Calculated properties

MgTa2O6 (space group Pbcn) | DFT (r2SCAN) | G: 83.8 GPa | Young modulus: 213 GPa | Poisson's ratio σ: 0.27 | ρ_calc: 7.84 g/cm3 | K: 155 GPa | universal anisotropy index A^U: 0.19 [measured: MgTa2O6 (P42/mnm): bulk modulus 205.8 GPa (powder, high-pressure synchrotron X-ray diffraction)]
Ni2ZnAl (space group P4/mmm, no. 123) | DFT (r2SCAN) | G: 55.7 GPa | Young modulus: 151 GPa | Poisson's ratio σ: 0.35 | ρ_calc: 7.47 g/cm3 | K: 172 GPa | universal anisotropy index A^U: 8.9
NdAuIn (space group P-62m, no. 189) | DFT (r2SCAN) | G: 29.4 GPa | Young modulus: 79.1 GPa | Poisson's ratio σ: 0.35 | ρ_calc: 10.4 g/cm3 | K: 85.8 GPa | universal anisotropy index A^U: 4.7
YVF5 (space group C2/c) | r2SCAN+U | G: 35.0 GPa | Young modulus: 93.3 GPa | Poisson's ratio σ: 0.33 | ρ_calc: 3.69 g/cm3 | K: 93.2 GPa | universal anisotropy index A^U: 5.6